Simulation summary

HSE predicts that Sn6SSe2Te3 (C2) (on the lattice of Pb6SSe2Te3) has a calculated band gap of 0.4 eV. PET-OMat-S (machine-learned potential) predicts that TaNbWC3 (P3m1) has an elastic constant C44 of 208.7 GPa, a Poisson's ratio (Hill average) of 0.285, a longitudinal speed of sound in a polycrystal of 6.634 km/s, a transverse speed of sound in a polycrystal of 3.636 km/s and an elastic Debye temperature of 541.9 K. GGA-PBEsol predicts that Al2GaN3 (P3m1) (+1% [0001] uniaxial strain) has a lowest optical phonon at the zone centre (negative if imaginary) of 144.2 cm⁻¹, a mean electronic relative permittivity of 5.005, a long-wavelength refractive index (mean over directions) of 2.237 and a birefringence (extraordinary less ordinary index) of 0.009. Experiment gives Al2GaN3 (alloy, P63mc) a refractive index of 2.176 (film, in the basal plane, prism coupling at 632.8 nm). rigid-ion Morse (force field) predicts that MgSiO3 (magnesium metasilicate) (R32) has a shear modulus (Hill average) of 75.20 GPa, a Young's modulus (Hill average) of 202.0 GPa, an elastic constant C11 of 339.9 GPa, an elastic constant C12 of 177.6 GPa, an elastic constant C13 of 110.5 GPa and an elastic constant C33 of 457.0 GPa. Experiment gives MgSiO3 (perovskite (GdFeO3 type), Pnma) a shear modulus of 184.2 GPa (Hill average). Experiment gives MgSiO3 (phase not stated) a Young's modulus of 90 GPa (ceramic). DFT-LDA predicts that Ca2In3As3 (P4mm) (remark: doubtful: it includes the strain energy of another functional's geometry) has a formation energy of -0.5 eV per atom. PBE+D3(BJ) gives Janus SnSSe (P3m1) (at a pressure of 1 GPa) (remark: doubtful) a mean electronic relative permittivity of 11.01. HSE06@PBE gives Al2GaBAs4 (Cm) (+1.6% [100] uniaxial strain) a calculated smallest direct gap of 0.928 eV. GGA-PBE predicts that Mo3B (Cmcm) (remark: doubtful: it includes the strain energy of another functional's geometry) has a formation energy of -0.2 eV per atom. rVV10 predicts that ordered Ta0.5Nb0.5S2 (P-6m2) (+2.4% (0001) biaxial strain, out-of-plane dimension fixed) has a density of states within about 0.2 eV of the Fermi level of 0.938 states/eV per atom, an energy relative to the unstrained cell of 16.68 meV/atom and a mean in-plane stress, positive in tension of 5.230 GPa. PBE+D3(BJ) gives Co5SbO12 (C2/m) a density of states within about 0.4 eV of the Fermi level of 0.619 states/eV per atom, a spin polarisation near the Fermi level of -68.65 % and a largest spin moment on one atom of 0.679 μB. vdW-DF predicts that In2AsBi (P-4m2) has a lowest optical phonon at the zone centre (negative if imaginary) of 21.22 cm⁻¹. GGA-PBEsol gives Be3Ga (P-6m2) (remark: doubtful) a mean Fermi velocity of 11.66 10⁵ m/s. GGA-PBEsol predicts that HgTe (P6422) has a density of 8.860 g/cm³, a mean distance to the nearest neighbour of 2.848 Å, a lattice constant a of 4.572 Å, a lattice constant c of 10.20 Å and a mean distance from the Hg site to its 4 nearest neighbours of 2.848 Å. As measured, HgTe (zincblende, F-43m) has a density of 8.1 g/cm³ (300 K). HSE predicts that CaSr2F6 (Immm) (at a pressure of 10 GPa) has a calculated smallest direct gap of 9.891 eV. HSE gives NiHfGe (F-43m) a calculated band gap of 0.7 eV. revPBE predicts that SnRu2SeS2 (Pc) (remark: doubtful: it includes the strain energy of another functional's geometry) has a formation energy of -0.3 eV per atom. GGA-PBEsol gives Mg2Cd2S3Te (P3m1) a density of 4.008 g/cm³, a mean distance to the nearest neighbour of 2.522 Å, a lattice constant a of 4.189 Å, a lattice constant c of 13.56 Å and a mean distance from the Mg site to its 4 nearest neighbours of 2.530 Å. GGA-PBEsol gives Pd2Si (palladium silicide) (Fm-3m) a bulk modulus of 182 GPa. GGA-PBE gives V3ZrO8 (P-4m2) a density of states within about 0.4 eV of the Fermi level of 0.525 states/eV per atom and a spin polarisation near the Fermi level of 95.60 %. PET-OMat-S (machine-learned potential) predicts that WZnF6 (R-3) has a volume of 15 Å³ per atom. GGA-PBEsol predicts that CsCl-type rhodium aluminide has a bulk modulus of 209 GPa. GGA-PBE gives MoGa2O6 (P4_2/mnm) an elastic constant C13 of 128.8 GPa, an elastic constant C33 of 395.6 GPa, an elastic constant C44 of 82.20 GPa, a Poisson's ratio (Hill average) of 0.294, a longitudinal speed of sound in a polycrystal of 7.315 km/s and a transverse speed of sound in a polycrystal of 3.952 km/s. DFT-LDA gives gray selenium (+2% [11-20] uniaxial strain) (remark: doubtful: it relaxed to a cell whose proportions differ from the given one's by over 8%) an energy relative to the unstrained cell of 0.677 meV/atom and a uniaxial stress, positive in tension of 0.587 GPa. PET-OMAD-S (machine-learned potential) predicts that Ta2ZrHfTe8 (P2/m) (remark: doubtful: it includes the strain energy of another functional's geometry) has a formation energy of -0.6 eV per atom. GGA-PBE gives FeHf10Sb5 (I422) a magnetic moment of 0.1 μB per atom. PBE+U predicts that VAl2O5 (I4_1/amd) has a lattice constant a of 5.367 Å and a lattice constant c of 12.79 Å. r²SCAN gives Mg4SSe2Te (Cm) a volume of 27 Å³ per atom. r2SCAN+rVV10 predicts that Pb5Zn3O8 (P4mm) (remark: doubtful: it includes the strain energy of another functional's geometry) has a formation energy of -1.2 eV per atom. PET-OMat-S (machine-learned potential) gives GeSi3C3Sn (P3m1) an elastic constant C44 of 50.86 GPa, a Poisson's ratio (Hill average) of 0.277, a Vickers hardness (empirical estimate) of 10.14 GPa, a longitudinal speed of sound in a polycrystal of 6.914 km/s, a transverse speed of sound in a polycrystal of 3.841 km/s and an elastic Debye temperature of 525.8 K. PET-OMat-S (machine-learned potential) gives ZnSiN2 (zinc silicon nitride) (R3m) (remark: without LO-TO splitting) a highest zone-center phonon of 986 cm⁻¹. PBEsol+D3 gives tetragonal SiS2 (I-42d) a volume of 20 Å³ per atom. In experiments on it, the volume is 21.34 Å³/atom (diffraction). GGA-PBEsol gives zinc-blende Si0.5Ge0.5 a volume of 21 Å³ per atom.